Simulation summary

PBE predicts that aluminum antimonide [Cmcm, No. 63] (uniaxial strain ∥ [010]: +3%) has a minimum optical phonon frequency ω<sub>min</sub> at the Γ point (imaginary modes negative) of 66.89 1/cm. MACE-MPA-0 (machine-learned potential) predicts that ScNbGa2 [Pmmm] has a minimum optical phonon frequency ω<sub>min</sub> at the Γ point (imaginary modes negative) of 79.75 1/cm. PBE gives HgCd<sub>2</sub>S<sub>2</sub>Se [P3m1, No. 156] (+1.6% biaxial (0001) strain at constant perpendicular cell length) a minimum optical phonon frequency ω<sub>min</sub> at the Γ point (imaginary modes negative) of 27.55 1/cm. PET-OMat-S (machine-learned potential) predicts that Hg2Mg5S6Te [R3m] has a minimum optical phonon frequency ω<sub>min</sub> at the Γ point (imaginary modes negative) of 22.22 1/cm. MACE-MPA-0 (machine-learned potential) gives Sr2HfPbO6 [Amm2] a minimum optical phonon frequency ω<sub>min</sub> at the Γ point (imaginary modes negative) of 30.40 1/cm. MACE-MPA-0+D3(BJ) (machine-learned potential) predicts that TaGaCa<sub>2</sub>N<sub>4</sub> [P4mm, No. 99] has a minimum optical phonon frequency ω<sub>min</sub> at the Γ point (imaginary modes negative) of 83.99 1/cm. PET-OMat-S (machine-learned potential) gives Si<sub>3</sub>Ge<sub>5</sub> [Pmm2, No. 25] (biaxially strained by -1.5% in the (100) plane) a minimum optical phonon frequency ω<sub>min</sub> at the Γ point (imaginary modes negative) of 80.87 1/cm. PBEsol gives Mg3HgSTe3 [Pmm2] a minimum optical phonon frequency ω<sub>min</sub> at the Γ point (imaginary modes negative) of 24.22 1/cm. MACE-MPA-0 (machine-learned potential) predicts that CTa2 [P-3m1] (on the lattice of CV2) has a minimum optical phonon frequency ω<sub>min</sub> at the Γ point (imaginary modes negative) of 170.6 1/cm. GFN1-xTB (tight binding) predicts that GeBi<sub>2</sub>Te<sub>4</sub> [R-3m, No. 166] (biaxially strained by -3% in the (0001) plane) has a minimum optical phonon frequency ω<sub>min</sub> at the Γ point (imaginary modes negative) of -138.0 1/cm. GFN1-xTB (tight binding) predicts that GaInN<sub>2</sub> [P3m1, No. 156] (biaxially strained by +1% in the (10-10) plane) has a minimum optical phonon frequency ω<sub>min</sub> at the Γ point (imaginary modes negative) of 79.59 1/cm. PET-MAD-S 1.6 (machine-learned potential) predicts that Ta<sub>5</sub>ZrCN<sub>5</sub> [P3m1, No. 156] has a minimum optical phonon frequency ω<sub>min</sub> at the Γ point (imaginary modes negative) of 65.32 1/cm. RPBE gives a two-dimensional crystal of SnCuO<sub>2</sub> (biaxial in-plane strain ε = +1.6%) a minimum optical phonon frequency ω<sub>min</sub> at the Γ point (imaginary modes negative) of 144.7 1/cm. PBEsol predicts that InZnGaO<sub>4</sub> [R3m, No. 160] (keeping the GaCdInO<sub>4</sub> lattice) has a minimum optical phonon frequency ω<sub>min</sub> at the Γ point (imaginary modes negative) of 85.84 1/cm. PET-OMAD-S (machine-learned potential) gives SnTi<sub>2</sub>BaS<sub>6</sub> [P4/mmm, No. 123] a minimum optical phonon frequency ω<sub>min</sub> at the Γ point (imaginary modes negative) of -131.3 1/cm. PBE gives GaAlN2 [P3m1] a minimum optical phonon frequency ω<sub>min</sub> at the Γ point (imaginary modes negative) of 182.7 1/cm, an orientationally averaged electronic relative permittivity ε<sub>r</sub>,∞ of 5.160, a n<sub>∞</sub> (orientational average) of 2.272 and an optical anisotropy Δn (n<sub>e</sub> − n<sub>o</sub>) of 0.040. In experiments on Al0.5Ga0.5N (alloy, P63mc), the electronic permittivity is 4.4 (film, in the basal plane, infrared ellipsometry). MACE-MPA-0 (machine-learned potential) gives Ti2WGe6 [C222] a minimum optical phonon frequency ω<sub>min</sub> at the Γ point (imaginary modes negative) of 99.25 1/cm. PET-OMat-S (machine-learned potential) predicts that a sheet of BiSbSe2Te (-2% biaxial strain in its plane) has a minimum optical phonon frequency ω<sub>min</sub> at the Γ point (imaginary modes negative) of 43.10 1/cm. MACE-MPA-0 (machine-learned potential) gives MgGeNP [P3m1] a minimum optical phonon frequency ω<sub>min</sub> at the Γ point (imaginary modes negative) of 143.5 1/cm. r2SCAN predicts that a two-dimensional crystal of gold(I) bromide (biaxial in-plane strain ε = -1%) has a minimum optical phonon frequency ω<sub>min</sub> at the Γ point (imaginary modes negative) of 36.43 1/cm. PET-OMat-S (machine-learned potential) gives Cd<sub>2</sub>Hg<sub>2</sub>SeTe<sub>3</sub> [Pmmm, No. 47] a minimum optical phonon frequency ω<sub>min</sub> at the Γ point (imaginary modes negative) of -58.81 1/cm. PBE predicts that CuNaBr<sub>2</sub> [P4/mmm, No. 123] has a minimum optical phonon frequency ω<sub>min</sub> at the Γ point (imaginary modes negative) of -75.05 1/cm. PBE+D3(BJ) gives HfSSe [P3m1, No. 156] (uniaxial strain ∥ [0001]: +1.5%) a minimum optical phonon frequency ω<sub>min</sub> at the Γ point (imaginary modes negative) of 107.4 1/cm. PET-OMAD-S (machine-learned potential) predicts that zinc germanium nitride [Ima2, No. 46] has a minimum optical phonon frequency ω<sub>min</sub> at the Γ point (imaginary modes negative) of -191.7 1/cm.